Computed values

Crystal & Symmetry & System & Method & Volume per atom [Å³ per atom] & observed \\
\hline
tetragonal Na$_2$MgH$_4$ & I4/mmm, tetragonal & - & PET-OMat-S+D3(BJ) (machine-learned potential) & 11.8 & - \\
monoclinic zirconium disilicide & P2$_1$/m, monoclinic & - & HISS+SOC & 16.4 & ZrSi2 (Cmcm): volume = 16.79 Å³/atom (diffraction) \\
tetragonal HfZrLi$_2$ & P4mm, tetragonal & - & r2SCAN & 21.6 & - \\
triclinic YPSe$_4$ & P$\bar{1}$, triclinic & external pressure of 1.5 GPa & LDA & 23.7 & - \\